## rutile PtO2
PBEsol results
formation enthalpy: -0.6 eV atom⁻¹
measured: PtO2 (phase not stated): formation enthalpy = -134 kJ/mol (298 K)

## kesterite Cu2ZnSiTe4
PBEsol results
average volume per atom: 26 Å^3/atom

## Sb2Te3 in Pnma
SevenNet-l3i5+D3(BJ) (machine-learned potential) results
Hill shear modulus: 10.82 GPa
Hill Young's modulus E_H: 28.95 GPa
isotropic Poisson ratio (VRH): 0.338
measured: Sb2Te3 (R-3m): shear modulus = 18 GPa (polycrystal, 300 K, resonant ultrasound), Young's modulus = 45 GPa (polycrystal, 300 K, resonant ultrasound)

## NbVAsP in No. 44
vdW-DF-cx results
remark: doubtful: it includes the strain energy of another functional's geometry
formation enthalpy: -0.7 eV atom⁻¹

## Cd3InAlO6 in No. 160, lattice parameters set to Zn3InAlO6 values
r2SCAN results
hole eff. mass (directional harmonic avg.): 1.342 m_e

## zinc blende GaN in No. 216, under uniaxial strain of +3% in the [111] direction
GFN1-xTB (tight binding) results
E_strained − E_unstrained: 5.902 meV/atom
uniaxial stress σ (positive in tension): 4.825 GPa

## Au2CuSn3 in C2/m, -3.6% biaxial strain in the (100) plane
r2SCAN results
d_max from Au to its first coordination shell: 2.896 Å
perpendicular strain ε_⊥ along the (100) normal: 4.042 %

## ordered Hf0.75Zr0.25O2 in No. 1
r2SCAN results
electron band mass: 1.55 m_e

## BeZn3S4 in No. 156
PBE results
calculated direct band gap: 2.497 eV

## CdHgPBr in Pmm2
PBEsol results
remark: without LO-TO splitting
highest Γ-point phonon frequency: 371 cm-1

## BiSbTe3, ultrathin sheet
HSEsol results
calculated direct band gap: 1.345 eV

## BaSrTiZrO6 in F-43m
SevenNet-l3i5 (machine-learned potential) results
formation enthalpy: -3.2 eV atom⁻¹